According to rigid-ion Morse (force field), lime (calcium oxide) (-1.5% strain applied along the [110] axis) (remark: without LO-TO splitting) has a highest zone-center phonon frequency of 406 cm⁻¹. In the lab, unstrained CaO (Fm-3m) shows a highest zone-centre phonon of 311 cm⁻¹.
At the DFT-LDA level, Nb3Cu2AuZn6 intermetallic (Cmmm, no. 65) (remark: doubtful: it includes the strain energy of another functional's geometry) shows an energy of mixing from NbCuZn2 and NbAuZn2 in the P4/mmm structure of -0.486 meV/atom.
According to SevenNet-0 (machine-learned potential), Rb3LaBr6 (rubidium lanthanum bromide) (R-3, no. 148) has a formation energy of -2.00 eV per atom.
At the DFT (PBEsol) level, K3RbBr4 (potassium rubidium bromide) (Cmmm, no. 65) shows a volume of 36.4 Å³ per atom.
According to r2SCAN meta-GGA, SrYAl4 intermetallic (F-43m, no. 216) (biaxial ε∥ = +1%, (110) plane) has a density of states within about 0.2 eV of the Fermi level of 0.541 states/eV per atom, an energy relative to the unstrained cell of 1.928 meV/atom and a mean in-plane stress, positive in tension of 1.398 GPa.
According to DFT (PBEsol), Cs2Li2SeTe (P4mm, no. 99) has a bulk modulus of 19 GPa.
According to MACE-MPA-0+D3(BJ) (machine-learned potential), Sr3CaS4 (strontium calcium sulfide) (P4/mmm, no. 123) has a shear modulus (Hill average) of 37.16 GPa, a Young's modulus (Hill average) of 91.28 GPa, an elastic constant C11 of 102.2 GPa, an elastic constant C12 of 45.35 GPa, an elastic constant C13 of 19.49 GPa and an elastic constant C33 of 130.7 GPa.
According to HSE06 hybrid DFT, Zr2Se (P63/mmc) (+1.5% biaxial strain in the (11-20) plane) has a volume of 22.0 Å³ per atom. Experimentally, unstrained Zr2Se (Pnnm) has a volume of 19.91 Å³/atom (diffraction).
According to PET-MAD-S 1.6 (machine-learned potential), Sn2PbSiO8 (Imm2, no. 44) has a shear modulus (Hill average) of 84.08 GPa, a Young's modulus (Hill average) of 221.0 GPa, a Poisson's ratio (Hill average) of 0.314, a longitudinal speed of sound in a polycrystal of 6.539 km/s, a transverse speed of sound in a polycrystal of 3.404 km/s and an elastic Debye temperature of 503.1 K.
According to PBEsol+U, Mg3Zn3S2Te2Se2 (Cm, no. 8) has a volume of 24.7 Å³ per atom.
At the r2SCAN+D3(BJ) level, Zr2Ta2CN (P2/m, no. 10) shows an elastic Debye temperature of 434.0 K.
According to HISS+SOC, KRbLi2Te2 (potassium rubidium lithium telluride) (P4mm, no. 99) has a calculated band gap of 3.19 eV.
According to DFT (PBEsol), ZnCdSi2P3As (P1, no. 1) (remark: doubtful) has a static dielectric constant of 13.6.
At the r2SCAN+SOC level, In5N2PAs2 (Imm2, no. 44) (remark: doubtful: it includes the strain energy of another functional's geometry) shows a formation energy of -0.13 eV per atom.
According to r2SCAN meta-GGA, Sr2MnO2Cl2 (I4/mmm, no. 139) (-1.6% strain applied along the [001] axis) has a mean transverse strain of 0.233 %.
According to HSE06 hybrid DFT, Nb4C2SiSn (P-6m2, no. 187) (cell parameters taken from Hf4C2SiSn) has a density of states within about 0.2 eV of the Fermi level of 0.437 states/eV per atom.
At the r2SCAN meta-GGA level, Sc2Ni2Ge (scandium nickel germanide) (Immm, no. 71) (+3% (010) biaxial strain, out-of-plane dimension fixed) shows a density of states within about 0.2 eV of the Fermi level of 0.684 states/eV per atom, an energy relative to the unstrained cell of 23.41 meV/atom and a mean in-plane stress, positive in tension of 7.454 GPa.
At the DFT (PBEsol) level, InGaYP3 (indium gallium yttrium phosphide) (P63mc, no. 186) shows a mean electron effective mass of 0.09 electron masses.
According to MACE-MPA-0+D3(BJ) (machine-learned potential), CdZn4S2Te3 (R3m, no. 160) (biaxial ε∥ = +0.8%, (10-10) plane) has a volume of 26.1 Å³ per atom.
According to r2SCAN meta-GGA, Hf3NbC2N2 (P4/mmm, no. 123) has a formation energy of -1.43 eV per atom.
According to GW (G0W0@r2SCAN), 4H-tin disulfide has a calculated band gap of 2.51 eV. In experiments on SnS2 (P63mc), the band gap is 2.22 eV (4-layer polytype, optical absorption).
At the HSE03 level, In2Al2N3As (C2, no. 5) (cell parameters taken from In2Al2N3P) shows a calculated band gap of 0.78 eV.
According to DFT (PBEsol), TiMo3S2Se6 (P3m1, no. 156) has a calculated band gap of 0.00 eV.
According to r2SCAN+rVV10, CoPS4 (C2/m) has a density of 3.514 g/cm³, a mean distance to the nearest neighbour of 2.219 Å, a lattice constant a of 11.49 Å, a lattice constant b of 3.248 Å, a lattice constant c of 5.615 Å and a β of the conventional cell of 100.3 °.